At the r2SCAN+U level, In3CrF6 in R-3 shows an energy of formation of -2.33 eV per atom.
At the derived from HSE06, and from the study of doping limits (r2SCAN, against HSE06's band edges) level, SrAl2Te4 in I422, tetragonal shows a span between the two doping limits of 1.60 eV.
According to HSE06, VMo3Sb4O4F36 in P1 has a theoretical least direct gap of 3.09 eV.
Measurements on PbCu2O2 (C2/c) find a band gap of 1.7 eV (powder, optical measurement). At the HSE06 level, PbCu2O2 in C2/c, monoclinic shows a theoretical band gap of 1.49 eV.
At the HSE06 level, RbBa2Ta3O10 in P4/mmm shows a theoretical least direct gap of 3.78 eV.
At the r2SCAN+rVV10 level, LiSb2Te4 in R-3m, rhombohedral shows a net moment of 0.00 μB per atom.
According to r2SCAN, Zr3InN in Cmcm, orthorhombic has a density of 7.21 g/cm³, an energy above competing phases of -52 meV/atom, a cohesive energy of 5.90 eV/atom and a states at Fermi level of 0.48 per eV per atom.
At the r2SCAN+rVV10 level, the Rh3Cu2Sb (10-12) surface in P-3m1, trigonal shows a work function of 4.89 eV.
According to optB86b-vdW, Sr2Ir in P-3m1, trigonal has a barrier to sliding of 4.87 meV/Å² and a barrier to sliding, at the harder gap if there are two of 4.87 meV/Å².
At the r2SCAN level, SrTa2Sb2O9 in Fmm2, orthorhombic shows a net moment of 0.00 μB per atom.
At the PBEsol level, Mo2SbS2 in P21/m, monoclinic shows a density of 6.79 g/cm³, an energy above competing phases of -16 meV/atom and a states at Fermi level of 0.34 per eV per atom.
According to a search for surface states (r2SCAN), wurtz-kesterite Cu2ZnSiS4 has a theoretical reach of empty surface states into the gap of 0.00 eV, a theoretical reach of filled surface states into the gap of 0.11 eV and a theoretical part of the gap that surface states fill of 0.11 eV.
Experiment gives MgTiO3 (R-3) a band gap of 3.7 eV (geikielite). According to G0W0 with the Bethe-Salpeter equation (from r2SCAN), geikielite (MgTiO3) in R-3, rhombohedral has a theoretical optical gap by G0W0 and the Bethe-Salpeter equation of 4.85 eV, an energy of the lowest direct exciton by G0W0 and the Bethe-Salpeter equation of 4.87 eV and a theoretical binding energy of the exciton that the optical gap counts of 1.07 eV.
According to r2SCAN0, Sr23Ca9O32 in P4/mmm, tetragonal has a theoretical band gap of 5.94 eV.
At the DD-r2SCANH with spin-orbit coupling level, SiSeS in P21/c, monoclinic shows a theoretical band gap of 4.20 eV.
Experimentally, Sb2Se3 (Pnma) has a bulk modulus of 30 GPa (powder, pressure-volume equation of state). According to r2SCAN+rVV10, rhombohedral Sb2Se3 has a bulk modulus of 36 GPa.
According to HSE06, LiSr4B3N6 in Im-3m, cubic has a theoretical least direct gap of 4.17 eV.
According to PBEsol, WC-type ZrTe has a shear modulus of 62 GPa and a Young's modulus of 157 GPa.
According to r2SCAN, Lu2CBi in P63/mmc, hexagonal has an energy of formation of -0.75 eV per atom.
According to RPBE, the Mo3Se3Br (10-11) surface in R-3, rhombohedral (remark: on (10−11), next to Mo) has a barrier to splitting gaseous CO2 in RPBE of 2.404 eV, a transition-state energy for splitting CO2 in RPBE of 2.40 eV and an energy of CO2's fragments side by side in RPBE of 1.58 eV.
According to LDA, the Ti3Ru (112) surface in Immm, orthorhombic has a work function of 4.60 eV.
At the the study of adsorption in HSE06 (starting from r2SCAN+rVV10's structures) level, the ordered Hg0.75Cd0.25Te (110) surface in P-43m, cubic shows an adsorption energy of O by HSE06 of 2.32 eV.
According to HSE06, Mg2SnSiP4 in I-4 has a theoretical band gap of 2.33 eV.
At the r2SCAN+rVV10 level, SrHgSb in C2/m shows a theoretical band gap of 0.00 eV.
According to r2SCANh, a neutral O vacancy in Rb3NaRu2O8 in P-3m1 (O-rich) has a defect formation energy of 1.91 eV.
According to r2SCAN, Ni9InSb2 in P4/mmm has a mean energy of a set of vacancies of 1.09 eV.
At the r2SCAN+U (on a learned potential's structures, which DFT didn't relax again where its forces were small, with any size correction from that potential's own relaxations) level, MgV4O10 in P-1, triclinic shows a migration barrier for interstitial H in all three directions of 1.02 eV.
According to r2SCAN, the Ca2(CN2)F2 (01-11) surface in P-3m1, trigonal has a surface energy of 0.47 J/m².
According to r2SCAN+U, a neutral Mn monovacancy (VMn) in Na2CeMnO4 in I-4m2, tetragonal has a change of the net moment by a vacancy of 3 μB.
At the DD-r2SCANH with spin-orbit coupling level, ZrMo2O8 in Pmn21 shows a theoretical band gap of 6.04 eV.
At the r2SCAN level, interstitial H in L12 TiAl3 in Pm-3m shows a binding energy of one added H atom of -0.69 eV, a volume that one added H atom takes up of 1.8 Å³ and a change of the cell's net moment with one H atom added of 0.00 μB.
According to a hydrogen-like model (on r2SCAN+rVV10's band mass), the Zn interstitial (Zn(i)) in ordered InAs0.75P0.25 in P-43m, cubic (remark: a hydrogen-like estimate) has a defect's donor level, below the conduction-band bottom of 0.00 eV and a defect's deepest level, from the nearer band edge of 0.02 eV.